[DFT-PBEsol] orthorhombic LuLaO3, ε_biax = +2% in the (001) plane, all other strains zero: calculated bandgap = 4.15 eV; vs lab value: LuLaO3 (Pnma): optical gap = 5.6 eV (at an unstated temperature, on a single crystal)
[DFT-PBEsol] ordered Mg0.2Zn0.8S0.2Se0.8 in #119, -2% uniaxial strain parallel to [001]: lowest q = 0 optical phonon frequency ν_opt (minus sign if imaginary) = 46.80 cm^-1
[DFT-PBEsol] Nb5Al in #65, at a pressure of 7.5 GPa (remark: without LO-TO splitting): top zone-centre optical mode = 343 cm^-1
[PET-OMat-S (machine-learned potential)] GaZn3Ba in #107: bulk modulus B = 42 GPa
[PET-OMAD-S (machine-learned potential)] NbO2F in Imma: mean atomic volume = 15.2 Å³/atom
[DFT-PBEsol] Mg2Sc2Cu in I4/mmm, -1% uniaxial strain along [100]: mean atomic volume = 20.2 Å³/atom
[r²SCAN+D3(BJ)] Zn4BeS3Te2 in #160: E_f = -0.72 eV atom⁻¹
[revPBE0+SOC] ordered Sc0.5In0.5N in #59: calculated minimum direct energy gap = 3.894 eV
[vdW-DF2] MgGeN2 in #8: mean atomic volume = 12.7 Å³/atom
[HISS] Sn2Cu2NiAg3 in #38: calculated bandgap = 0.00 eV
[DFT (r2SCAN)] ZnSr in #63: electrical resistivity at 300 K = 31.9 μΩ cm
[DFT (LDA)] BiZr4Ti4Sb3 in #38 (remark: doubtful: it includes the strain energy of another functional's geometry): enthalpy of mixing ΔH_mix from the I4/mmm end members TiZrBi and TiZrSb = 2.227 meV atom⁻¹
[MACE-MPA-0 (machine-learned potential)] InAuSb in #166: lowest q = 0 optical phonon frequency ν_opt (minus sign if imaginary) = 33.54 cm^-1
[DFT-PBEsol] PbMg4Te3Se2 in C2/m: ΘD (elastic) = 265.2 K
[PET-OMat-S+D3(BJ) (machine-learned potential)] CdI2-type SiS2, +1% uniaxial strain parallel to [11-20]: E_strained − E_unstrained = 0.910 meV atom⁻¹, uniaxial stress (+ tensile, − compressive) = 1.653 GPa
[DFT (r2SCAN)] ordered W0.5Mo0.5SiC2 in #156, +1% uniaxial strain parallel to [0001]: mean atomic volume = 11.5 Å³/atom
[MACE-MPA-0 (machine-learned potential)] MoTiSi4C6 in #25: mean atomic volume = 11.2 Å³/atom
[HSEsol] chalcopyrite BeGeN2: calculated bandgap = 4.36 eV; vs lab value: BeGeN2 (Pmc21): band gap = 4.9 eV (powder, diffuse reflectance)
[DFT-PBEsol] Sb2AlAs3 in P-3m1: in-plane ρλ product = 12.29 10⁻¹⁶ Ω m², c-axis resistivity–mean free path product = 10.28 10⁻¹⁶ Ω m², ν_VRH = 0.313, longitudinal acoustic velocity (polycrystalline average) = 4.466 km/s, transverse sound velocity vt of the polycrystalline aggregate = 2.329 km/s, ΘD (elastic) = 277.0 K
[DFT (r2SCAN)] AgMnO2 in C2/m, +1% biaxial strain in the (100) plane (remark: not the ground state): total magnetic moment per atom = 1.00 μ_B/atom
[hybrid DFT (HSE06)] Pd4PtNiMg6 in #139, -0.8% uniaxial strain parallel to [001]: calculated bandgap = 0.00 eV
[PET-OMAD-S (machine-learned potential)] IrMoSr in #129: single-crystal elastic constant C44 = 26.94 GPa, ν_VRH = 0.312, longitudinal acoustic velocity (polycrystalline average) = 3.670 km/s, transverse sound velocity vt of the polycrystalline aggregate = 1.918 km/s, ΘD (elastic) = 223.3 K
[DFT-PBEsol] TaNb5S6 in P-31m, +3% biaxial strain in the (0001) plane (remark: without LO-TO splitting): top zone-centre optical mode = 380 cm^-1
[r²SCAN+D3(BJ)-ATM+SOC] SrCaMgPBi in #36: E_f = -1.09 eV atom⁻¹